Computed values

Task: estimate the optB88-vdW result for ZnGaAlS4 (I-4) (pressure: 0.5 GPa).
Answer: CBM effective mass 0.26 m_e

Task: estimate the rVV10 result for CdSn3O4 (I4mm).
Answer: heat of formation -1.30 eV/atom

When unstrained In0.5Ga0.5Sb (alloy, F-43m) is measured, the band gap is 0.43 eV.
Task: estimate the SCAN result for ordered In0.5Ga0.5Sb (P4/mmm) (+2% [110] uniaxial strain).
Answer: theoretical energy gap 0.00 eV

Q: What does r²SCAN give for NbMoTi2O8 (C222) (-3% biaxial strain in the (001) plane)?
A: The maximum first-shell Nb–neighbour separation r_max is 2.017 Å and the out-of-plane strain normal to (001) is 3.567 %.

Task: estimate the MACE-MPA-0 (machine-learned potential) result for Zr2Cr2AlC3 (P6_3/mmc).
Answer: lowest optical-branch frequency at the BZ center (negative for an imaginary mode) 57.71 cm⁻¹

Task: estimate the GGA-PBEsol result for Ru3Co2 (I4/mmm) (+2.4% [001] uniaxial strain).
Answer: mean transverse normal strain -0.742 %

Experimentally, N2 (Pa-3) has an optical gap of 8.5 eV (film, 6 K, VUV absorption).
Task: estimate the LDA result for N (Immm).
Answer: theoretical lowest direct band-gap energy E_dir 7.233 eV

Task: estimate the HSE06 result for LiNb13O33 (C2/m) (under +0.75% shear between [100] and [010]).
Answer: shortest O–X distance (X in the first shell) 1.747 Å and maximum first-shell O–neighbour separation r_max 2.236 Å